With PET-OMat-S (machine-learned potential), we obtain for OsFeNi2B4 (space group Pm) an energy of formation of -0.20 eV/atom.
With PBE, we obtain for neutral Cu in an interstitial position (Cu_{i}) in Ge3Si (space group P3m1) (36-atom cell) a calculated gap between filled and empty levels of 0.000 eV.
Calculations on a (100) slab of CdHgZnTe3 (space group Imm2) (4.5 Å film) with HSE06@PBE yield a calculated smallest direct gap of 2.332 eV.
Calculations on InScGaAlO6 (space group Cm) with LAK (remark: doubtful: it includes the strain energy of another functional's geometry) yield an energy of formation of -2.86 eV/atom.
Calculations on a neutral missing Si atom (V_{Si}) (site 1 of 2) in HfSi5N8 (space group I-4) (28-atom cell, from the pure elements) with revTPSS (remark: doubtful: it includes the strain energy of another functional's geometry) yield a defect formation energy of 7.81 eV.
With PBEsol, we obtain for molybdenum diarsenide (space group C2/m) a shortest distance between two atoms of 2.440 Å.
Calculations on a neutral missing Pt atom (V_{Pt}) in RuPt2 (space group Immm) (27-atom cell) with MS2 yield a density of states within about 0.4 eV of the Fermi level of 1.270 states/eV per atom.
With MACE-MPA-0+D3(BJ) (machine-learned potential), we obtain for perovskite strontium tin oxide (space group Pnma) an energy of formation of -2.52 eV/atom.
With SevenNet-l3i5 (machine-learned potential), we obtain for MnNiAl (space group P63/mmc) a bulk modulus of 141 GPa.
With r2SCAN+D3(BJ)-ATM, we obtain for the (11-20) surface of Cu2GaAlO4 (space group P-3m1) (7.4 Å film) a surface energy of 1.50 J/m2.
With PBE, we obtain for the (100) surface of TaTiSi2 (space group Cmmm) (10.7 Å film) a density of states within about 0.2 eV of the Fermi level of 0.657 states/eV per atom.
Calculations on a two-dimensional (2D) nanosheet of Mo2SeTe3 (space group P21/m) (2 layers) with rev-vdW-DF2 yield an ionization energy of 4.79 eV.
With HSE06@PBE, we obtain for BaNCSCl (space group P21/m) a calculated widest gap near the Fermi level of 5.174 eV and a calculated gap between filled and empty levels of 5.174 eV.
With r2SCAN, we obtain for A15 Mo3Ge (space group Pm-3n) a density of states within about 0.4 eV of the Fermi level of 0.481 states/eV per atom.
Calculations on a (0001) slab of lutetium sesquioxide (space group P-3m1) (16.9 Å film) with r2SCAN (remark: doubtful: it includes the strain energy of another functional's geometry) yield a surface energy of 0.91 J/m2.
Calculations on BaNiO3-type barium titanium trisulfide with PBE yield a lattice constant a of 6.783 Å, a lattice constant c of 5.833 Å, a density of 4.021 g/cm³, a mean distance to the nearest neighbour of 2.626 Å and a mean distance from Ti to its 6 nearest neighbours of 2.434 Å. In experiments on it, a = 6.756, c = 5.798 Å (diffraction).
Calculations on a (110) slab of HfW (space group Pm-3m) (11.6 Å film) with PBEsol yield a mean distance to the nearest neighbour of 2.767 Å, a distance between the film's outermost nuclei of 9.399 Å and a shortest distance between two atoms of 2.720 Å.
With PBEsol, we obtain for a Zn substitutional on Al (Zn_{Al}) in nickel monoaluminide (space group R-3m) (1 in 16) (remark: doubtful) a substitution energy of 0.48 eV.
With HSE06+D3(BJ), we obtain for a sheet of W3S4Se2 (space group Cm) (4 layers) (remark: doubtful) a calculated smallest direct gap of 1.204 eV.
With r2SCAN, we obtain for the (100) surface of Y2AlSi2 (space group Immm) (8.1 Å film) (remark: doubtful: it includes the strain energy of another functional's geometry) a surface energy of 1.48 J/m2.
Calculations on a (010) slab of TiPdSi2 (space group P21/m) (7.0 Å film) with LDA yield a density of states within about 0.2 eV of the Fermi level of 0.642 states/eV per atom.
With PET-MAD-S 1.6 (machine-learned potential), we obtain for the (11-20) surface of TaWC (space group P3m1) (7.7 Å film) a surface energy of 3.81 J/m2.
With r2SCAN, we obtain for neutral Sb on the Ge site (Sb_{Ge}) in a sheet of GeSb2Se2Te2 (28-atom cell) a height between the outermost atoms of 10.88 Å, a mean outward shift of the defect site's first shell of neighbours of 0.123 Å and a largest shift of a host atom of 0.125 Å.
With PBE, we obtain for a (001) slab of Sc2AlN3 (space group Cmcm) (8.7 Å film) (remark: doubtful: it includes the strain energy of another functional's geometry) a surface energy of 0.93 J/m2.